Simulation summary

Compound, Space group, Method, Lattice parameter a [Å], Cell length b [Å], experimental value
FeB-type YNi, Pnma, DFT (r2SCAN), 7.190, 4.085, "a = 7.156, b = 4.124, c = 5.515 Å (diffraction, on the paper's own axes)"